Computed values

ScU3Co6Ge2 (space group P3m1, no. 156) by DFT-PBEsol → formation energy -0.41 eV per atom
Cd2Hg2S3Se (space group Pm, no. 6) by mBEEF → formation energy -0.46 eV per atom
TaCuZn2 (space group P4/mmm, no. 123) by MACE-MPA-0 (machine-learned potential) → formation energy -0.05 eV per atom
Y3Ir2AgIn3 (space group P-62m, no. 189) by DFT-PBEsol → formation energy -0.65 eV per atom
Mg2AgGaSe4 (space group I-42m, no. 121) by DFT (LDA) → formation energy -0.81 eV per atom
Fr2SnI4 (space group I4/mmm, no. 139) by r2SCAN+SOC (remark: doubtful: it includes the strain energy of another functional's geometry) → formation energy -1.35 eV per atom
CaLa2Zn (space group Immm, no. 71) by DFT (LDA) (remark: doubtful: it includes the strain energy of another functional's geometry) → formation energy -0.08 eV per atom
TiAu2Zn2 (space group Cmcm, no. 63) by DFT-r2SCAN → formation energy -0.30 eV per atom
Sn3TeO4Br2 (space group Amm2) by MS2 (remark: doubtful: it includes the strain energy of another functional's geometry) → formation energy -1.18 eV per atom
AgCrTe2 (space group R-3m, no. 166) by DFT-PBEsol → formation energy 0.01 eV per atom
Cd4HgSe5 (space group I-4m2) by PET-OMat-S (machine-learned potential) → formation energy -0.54 eV per atom
ThSi2-type USi2 by r2SCAN+SOC → formation energy -0.36 eV per atom; vs experiment: formation enthalpy -131 kJ/mol (direct-reaction calorimetry)